Compound	Symmetry	Case	Method	Remark	Result	experimental value
Ti4S3SeTe4	P3m1	-	rev-vdW-DF2	-	average DOS within approximately ±0.4 eV of the Fermi level 0.442 states/eV per atom	-
ordered Ta0.25Nb0.75P	C2	uniaxially strained by -1.5% along [100], zero transverse strain	DFT (PBEsol)	-	strain-induced change in total energy 5.461 meV/atom; uniaxial stress σ (positive in tension) -7.369 GPa	-
In2GaAlP4	Pmm2	-	DFT (PBE)	-	average volume per atom 23 A^3/atom	-
Br1 Ge2 P1	-	ultrathin sheet, +2.4% uniaxial strain along the shortest lattice vector	DFT (PBE)	-	ionization potential (IP) 5.5 eV	-
Ge3SiO8	C2/m	-	hybrid DFT (HSE06)	-	theoretical E_gap 4.1 eV	-
ordered W0.875Mo0.125	P-4m2	uniaxially strained by +1% along [110]	EAM (force field)	-	average volume per atom 17 A^3/atom	-
O4 S1 Zn2	P2/c	-	r2SCAN+rVV10	-	electron band mass 0.39 m_0	-
Ru1 Si2	Fm-3m	-	AM05	-	average volume per atom 15 A^3/atom	-
Sr3Zr2S4Te3	I4mm	-	DFT (r2SCAN)	-	theoretical E_gap 0.0 eV	-
wurtzite GaAs	P63mc	+2% biaxial strain in the (10-10) plane, other dimensions held	GFN1-xTB (tight binding)	without LO-TO splitting	highest Γ-point phonon frequency 205 cm^-1	GaAs (P63mc): highest zone-centre phonon 267 cm⁻¹ (nanostructure, Raman scattering at room temperature)
Sr3Ni2O5	Immm	-	DFT (PBE)	-	theoretical E_gap 0.0 eV	-
ordered Ge1.5Sn1.5N4	P-6	under biaxial strain of -1.2% in the (0001) plane	HSE06@PBE	-	theoretical E_gap 1.9 eV	-
NaCl-type AlAs	-	-	DFT (PBE)	without LO-TO splitting	highest Γ-point phonon frequency 176 cm^-1	AlAs (zinc blende, F-43m): highest zone-centre phonon 363 cm⁻¹ (Raman)
scheelite SrWO4	I4_1/a	-	mBJ	-	theoretical min. direct gap 5.326 eV	-
VZrTiN3	P3m1	-	PET-OMat-S (machine-learned potential)	-	elastic modulus C44 165.3 GPa; Poisson's ratio from the Hill-averaged bulk and shear moduli 0.280; longitudinal wave velocity of the polycrystalline aggregate 8.098 km s⁻¹; speed of sound (shear waves, polycrystal) 4.480 km s⁻¹; Debye temperature Θ_D from the average sound velocity 685.5 K	-
ordered GaTe0.25Se0.75	P3m1	-	PBE+D3(BJ)	-	ΔH_f -0.5 eV atom⁻¹	-
Al2 La1 O6 Sc1	R32	-	DFT (PBEsol)	-	harmonic mean of the directional hole effective masses 0.982 m_0	-
ordered Ge0.25Si0.75	R3m	under biaxial strain of -3% in the (0001) plane	DFT (PBE)	-	strain-induced change in total energy 25.10 meV/atom; average in-plane stress (tensile positive) -6.579 GPa	-
ordered Sn0.75Ge0.25O2	C2/m	uniaxially strained by -2.4% along [010]	DFT (PBEsol)	-	longest Sn bond length in the first coordination shell 2.090 angstrom; mean strain normal to the load axis 0.901 %	-
Pd3Cd3Bi2	Pm	-	DFT (PBE)	-	average volume per atom 22 A^3/atom	-
CaCoSO	Cmcm	-	DFT (PBE)	-	D_calc 3.938 g/cm3; avg. NN distance r_NN 2.166 angstrom; unit cell dimension a 3.634 angstrom; b-axis lattice constant 12.04 angstrom; cell length c 5.668 angstrom; average nearest-neighbor distance at the 10-coordinate Ca site 2.873 angstrom	-
alpha-Ga2O3	-	-	revPBE	doubtful: it includes the strain energy of another functional's geometry	relative energy vs. the C2/m polymorph 34.67 meV/atom	-
LaAgOSe	I41md	-	DFT (PBEsol)	-	D_calc 7.269 g/cm3; avg. NN distance r_NN 2.349 angstrom; unit cell dimension a 4.730 angstrom; cell length c 13.96 angstrom; average first-shell bond length around the La site 2.252 angstrom	-
C1 Si1	P6_3mc	under biaxial strain of +1.6% in the (0001) plane, other dimensions fixed	Tersoff (force field)	-	strain-induced change in total energy 9.609 meV/atom; average in-plane stress (tensile positive) 9.206 GPa	-